DFT results

r²SCAN predicts that 3R-cuprous chromite has an E_f of -1.8 eV/atom. As measured, it has a formation enthalpy of -670.8 kJ/mol (delafossite 3R, powder, 298 K, third-law analysis of literature emf data with measured heat capacity).
PET-OMat, Reuss's bound at 300 K, on a structure that the potential relaxed and DFT didn't predicts that villiaumite (sodium fluoride) has a bulk modulus of 37 GPa. Experiment gives it a bulk modulus of 45.7 GPa.
RPBE gives potassium triborate (space group P2_1/c, #14) an E_f of -2.3 eV/atom. Measurements on K2B6O10 (phase not stated) find a formation enthalpy of -1107.4 kcal/mol (polycrystal, 298 K, solution calorimetry).
AM05 predicts that cobalt(II,III) oxide (space group Fd-3m, #227) has a Co spin magnetic moment m_s of 2.00 μ_B. As measured, it has an ordered moment of 3.4 μB (spinel, for Co, neutron diffraction).
r²SCANh gives Li2Pd3B (space group P4332) a lattice parameter along the a axis of 6.759 angstrom. Measurements on it find a = 6.753 Å (diffraction).
vdW-DF3-opt2 predicts that rock-salt LiCl (space group Fm-3m) has a lattice parameter along the a axis of 5.077 angstrom. When it is measured, a = 5.15 Å (rock salt).
PBE gives Th7Rh3 (space group P6_3mc, #186) a lattice parameter along the a axis of 10.030 angstrom and a lattice parameter c of 6.298 angstrom. Experiment gives it a = 10.031, c = 6.287 Å (D102).
HSEsol predicts that barium manganese arsenide (space group I4/mmm, #139) has a theoretical E_gap of 0.9 eV. In experiments on it, the band gap is 0.86 eV (single crystal, infrared transmission).